Calculated properties

With HSEsol, we obtain for Al2AsP (P3m1) a calculated smallest direct gap of 2.585 eV.

Calculations on orthorhombic ZnHgCdTe3 (Imm2) (-3% biaxial strain parallel to (001)) with r2SCAN yield an electron effective mass m* of 0.06 m_0.

With PBE, we obtain for In8SeSTe6 (Cmm2) (at 3 GPa) a volume of 28.6 A^3/atom.

With HSE06, we obtain for monoclinic ordered MnSe0.5Te0.5 (P2/m) (uniaxial [001] strain of -1.5%) a maximum local spin moment of 4.474 Bohr magnetons.

Calculations on Ag2In2SSe3 (C2) with MACE-MPA-0 (machine-learned potential) yield a Voigt–Reuss–Hill shear modulus of 11.55 GPa and a VRH Young's modulus of 31.73 GPa.

Calculations on kappa-Fe3AlC (Pm-3m) with PBEsol yield a net spin moment of 0.59 μ_B/atom.

Calculations on orthorhombic HfSiO4 (Fmmm) (-1.2% biaxial strain parallel to (100)) with PBEsol yield a cell parameter a of 5.642 Å, a length of lattice vector b of 13.36 Å, a lattice parameter c of 14.78 Å, a crystallographic density D_x of 3.225 g/cm³, a mean NN distance of 1.717 Å and a shortest Hf–neighbor distance in the first coordination shell of 1.899 Å. Experiment gives unstrained HfSiO4 (hafnon (zircon type), I41/amd) a density of 6.97 g/cm³.

Calculations on hexagonal Hf3CN2 (P6322) (+0.8% biaxial strain parallel to (0001)) with r2SCAN yield a volume of 12.0 A^3/atom.

With PET-OMat-S+D3(BJ) (machine-learned potential), we obtain for a two-dimensional structure of PtSnS4 (under an in-plane biaxial strain of +2%) a strain energy of 8.973 meV/atom and a mean in-plane stress (σ_xx + σ_yy)/2 (negative in compression) of 1.857 N/m.

Calculations on tetragonal BaMnAsBi (I4/mmm) with PBE yield a bulk modulus of 41 GPa.

Calculations on cubic ordered Sn0.5Si0.5O2 (F-43m) with SevenNet-l3i5 (machine-learned potential) yield a volume of 22.8 A^3/atom.

Calculations on Ti7C3N4 (R3m) (-0.75% biaxial strain in the (11-20) plane) with r2SCAN yield a cell parameter a of 3.006 Å, a lattice parameter c of 51.49 Å, a crystallographic density D_x of 5.249 g/cm³, a mean NN distance of 2.111 Å, a shortest Ti–neighbor distance in the first coordination shell of 2.099 Å and a longest Ti–neighbour distance in the first coordination sphere of 2.164 Å.

Calculations on Al2SbAs (R3m) with PBE yield a lowest optical phonon frequency at Γ (imaginary shown as negative) of 59.81 cm⁻¹.

With rigid-ion Morse (force field), we obtain for MgZn4O5 (R3m) (+1% biaxial strain in the (10-10) plane) a strain energy of 1.280 meV/atom and an average in-plane normal stress (+ tensile, − compressive) of 1.741 GPa.

With PBE, we obtain for rhombohedral Ga2NAs (R3m) a cell parameter a of 3.635 Å, a lattice parameter c of 18.28 Å, a crystallographic density D_x of 5.438 g/cm³, a mean NN distance of 2.117 Å, a shortest Ga–neighbor distance in the first coordination shell of 1.967 Å and a longest Ga–neighbour distance in the first coordination sphere of 2.165 Å.

Calculations on a two-dimensional structure of WTe2 (in-plane uniaxial ε = +0.8%, ⊥ shortest lattice translation) with PBEsol yield a mean NN distance of 2.708 Å, a thickness t measured between outermost atomic centres of 3.612 Å, a shortest W–neighbor distance in the first coordination shell of 2.708 Å, a longest W–neighbour distance in the first coordination sphere of 2.713 Å and a resulting in-plane strain in the transverse direction of -0.111 %.

With PET-OMat-S (machine-learned potential), we obtain for ThSi2 (I41/amd) a volume of 20.5 A^3/atom. When ThSi2 (I41/amd) is measured, the volume is 20.35 Å³/atom (diffraction).

With r2SCAN+rVV10, we obtain for orthorhombic SnGeSeTe (Pmc21) (-1% biaxial strain parallel to (100)) a longest Se–neighbour distance in the first coordination sphere of 2.788 Å and a (100) out-of-plane strain of 0.517 %.

With LDA+SOC, we obtain for a sheet of LuTe3 a work function φ of 4.96 eV.

With LDA, we obtain for Ag3Cu3Sn2 (Pmm2) (-0.75% biaxial strain in the (100) plane) a longest Cu–neighbour distance in the first coordination sphere of 3.008 Å and a (100) out-of-plane strain of 0.888 %.

With PBEsol, we obtain for Si2GeSn (R3m) (+0.8% uniaxial strain along [1-100]) a calculated E_gap of 0.00 eV.

With LDA, we obtain for monoclinic PtCoGe2 (P21) a volume of 14.1 A^3/atom.

Calculations on orthorhombic Ti2Cu2Rb2PN3 (Fmm2) with SevenNet-0+D3(BJ) (machine-learned potential) yield a volume of 18.7 A^3/atom.

Calculations on W3Al5 (P4/mmm) with PBE yield a crystallographic density D_x of 9.236 g/cm³, a mean NN distance of 2.718 Å, a cell parameter a of 3.844 Å, a lattice parameter c of 8.350 Å and a ⟨d⟩ from the W site to its 12 NNs of 2.798 Å.